formula; space group; system; method; result; measured
Li2RuO3 (lithium ruthenate); C2/c, monoclinic; -; r2SCAN; magnetic moment 0.0 μB per atom; -
Y7Cu3Te12; P1, triclinic; -; r2SCAN+rVV10; "hole mass (at 4° from c) 0.44 m_e; hole mass (at 17° from b) 0.55 m_e; hole mass (at 17° from the normal to the bc plane) 0.56 m_e"; -
NiCrTe3; R-3, rhombohedral; -; r2SCAN; "states at the Fermi level per eV per atom of its element (Ni 3d) 0.21; states at the Fermi level per eV per atom of its element (Cr 3d) 0.24; states at the Fermi level per eV per atom of its element (Te 5s) 0.015; states at the Fermi level per eV per atom of its element (Te 5p) 0.36"; -
Cs2NaNbOF5; I4mm, tetragonal; -; r2SCAN; computed least direct gap 1.79 eV; -
Ti2IrCu; P4/mmm, tetragonal; -; r2SCAN; "states at Fermi level with spin-orbit coupling 0.86 per eV per atom; cohesive energy with spin-orbit coupling 5.45 eV/atom"; -
TbRuGe; Pnma, orthorhombic; -; r2SCAN; "plasma frequency 2.88 eV; rms Fermi velocity 2.81 ×10⁵ m/s; resistivity times mean free path 18.3 ×10⁻¹⁶ Ω m²; lowest plasma frequency 2.09 eV; highest plasma frequency 3.56 eV; resistivity times mean free path along best axis 13.1 ×10⁻¹⁶ Ω m²"; -
cotunnite-type strontium hydride; -; -; r2SCAN; "shear modulus 26.6 GPa; Young's modulus 65.1 GPa; Poisson ratio 0.22; density 3.34 g/cm³; hydrostatic bulk modulus 39.2 GPa; universal anisotropy index 0.07"; "density 3.27 g/cm³ (distorted PbCl2 type); SrH2 (P63/mmc): bulk modulus 42.4 GPa (extrapolated to zero pressure from above about 7 GPa, at room temperature, by x-ray diffraction under compression, on a powder)"
C16H14I2N2; P21/c, monoclinic; -; r2SCAN+rVV10 shifted to the HSE06 gap; "onset of direct absorption at 1 per μm 4.00 eV; computed onset above band gap 0.11 eV; onset of direct absorption at 10 per μm 4.05 eV; direct absorption at 589 nm 0.00 per μm; efficiency of an ideal solar cell 0.5 μm thick by direct absorption 0.0 %"; -
Ge2SbS3; P21/m; -; r2SCAN+rVV10; "colour CIELAB (L*) 65; colour CIELAB (a*) -3; colour CIELAB (b*) -5; colour CIELAB (C*) 5"; -
Fr2Pb2O3; I213; -; r2SCAN+rVV10; volume 27 Å³ per atom; -
SrCaNF; R3m; -; r2SCAN; bulk modulus 63 GPa; -
EuIrGe3; I4mm, tetragonal; -; r2SCAN; "field gradient Vzz (Eu) 2.94 ×10²¹ V/m²; field gradient's asymmetry (Eu) 0.01; quadrupole coupling size (Eu) 64.3 MHz; highest NQR line (Eu) 19.3 MHz"; -
Rb3NpO4(OH)2·H2O; P21/c, monoclinic; -; r2SCAN; elastic constant (C46) -0.2 GPa; -
Na3Ba3AsP2; P-62m, hexagonal; -; r2SCAN+rVV10; "field gradient Vzz (P) -1.60 ×10²¹ V/m²; field gradient's asymmetry (P) 0.00"; -
Hf4ZnGa10Al; P4mm, tetragonal; -; r2SCAN; "interband ε2 (0.5 eV) 29; interband ε2 (0.75 eV) 26; interband ε2 (1 eV) 29; interband ε2 (1.25 eV) 31; interband ε2 (1.5 eV) 30; interband ε2 (2 eV) 34"; -
Sr5SnGe2; I4/mcm, tetragonal; 119Sn Mössbauer spectroscopy; r2SCAN; "isomer shift against CaSnO3 or SnO2 (Sn) 1.84 mm/s; quadrupole splitting (Sn) 0.11 mm/s; field gradient Vzz (Sn) -1.38 ×10²¹ V/m²; field gradient's asymmetry (Sn) 0.00"; -
CeCdBr6; C2/m, monoclinic; -; r2SCAN+rVV10; "electrons per atom (filled shells, Ce 5d) 2.0; electrons per atom (filled shells, Ce 4f) 1.0; band centre from the valence band top (filled shells, Ce 4f) -0.76 eV; electrons per atom (filled shells, Cd 4d) 10; band centre from the valence band top (filled shells, Cd 4d) -7.22 eV; electrons per atom (filled shells, Br 4p) 5.3"; -
Nb4SiC3; P63/mmc; -; r2SCAN; resistivity times mean free path along worst axis 15.5 ×10⁻¹⁶ Ω m²; -
NaAc(CN2)2; I422, tetragonal; -; r2SCAN; "hole mass (in the ab plane) 1.1 m_e; hole mass (along c) 2.2 m_e"; -
Cu5Au2; C2/m, monoclinic; -; r2SCAN; "mean Bader charge (Cu) 0.22 e; mean Bader charge (Au) -0.54 e"; -
La2Rh4GaAs3; P-4m2, tetragonal; -; r2SCAN; density 8.82 g/cm³; -
AgTaO(SeO3)2; Cmcm; -; r2SCAN+rVV10; "gap slope with pressure -38.1 meV/GPa; computed gap slope with log volume 1.80 eV; computed least direct gap slope with log volume 1.80 eV; hydrostatic bulk modulus 47.1 GPa"; -
Ba2AcPuO6; P21/c, monoclinic; -; r2SCAN; formation energy -3.3 eV per atom; -
NaSn2VBr8; P2/m, monoclinic; -; r2SCAN+U+rVV10; "electron density of states mass 6.0 m_e; effective density of conduction states at 300 K 3.6e+20 per cm³; distance to the next conduction band of its spin 0.98 eV; hole mass 0.96 m_e; hole density of states mass 1.2 m_e; effective density of valence states at 300 K 3.4e+19 per cm³"; -
Ag6(BO4)(SO4); I41/amd; -; r2SCAN; "interband ε2 (0.5 eV) 5.1; interband ε2 (0.75 eV) 6.9; interband ε2 (1 eV) 2.9; interband ε2 (1.25 eV) 1.1; interband ε2 (1.5 eV) 1.9; interband ε2 (2 eV) 1.4"; -
Sc8IrZn2; C2/m, monoclinic; -; r2SCAN; "nearest neighbours (Sc–Ir) 2.67 Å; nearest neighbours (Sc–Zn) 2.67 Å"; -
filled skutterudite LaFe4Sb12; -; -; r2SCAN; "largest spin moment within a sphere 1.13 μB; best other order less best altermagnet -15 meV per magnetic atom"; -
NiPdPtAl; Pmmm, orthorhombic; -; r2SCAN; "mean Bader basin volume (Ni) 11.2 Å³; mean Bader basin volume (Pd) 16.8 Å³; mean Bader basin volume (Pt) 20.4 Å³; mean Bader basin volume (Al) 5.5 Å³"; -
CaAu2Al; R-3m, rhombohedral; -; r2SCAN; states at the Fermi level 0.43 per eV per atom; -
Nb7Mo5; Cmmm; -; r2SCAN; "reflectance (450 nm) 60 %; reflectance (550 nm) 60 %; reflectance (633 nm) 60 %; reflectance (650 nm) 61 %"; -
Y4CTe2S; P2/m, monoclinic; -; r2SCAN; "states at the Fermi level per eV per atom of its element (Y 4d) 0.55; states at the Fermi level per eV per atom of its element (C 2p) 0.079; states at the Fermi level per eV per atom of its element (Te 5s) 0.004; states at the Fermi level per eV per atom of its element (Te 5p) 0.085; states at the Fermi level per eV per atom of its element (S 3p) 0.040"; -
Rh3IrZn; C2/m, monoclinic; -; r2SCAN; "electrons per atom (filled shells, Rh 4d) 8.3; band centre from the Fermi level (filled shells, Rh 4d) -2.91 eV; electrons per atom (filled shells, Ir 5d) 7.8; band centre from the Fermi level (filled shells, Ir 5d) -3.74 eV; electrons per atom (filled shells, Zn 3d) 10; band centre from the Fermi level (filled shells, Zn 3d) -7.20 eV"; -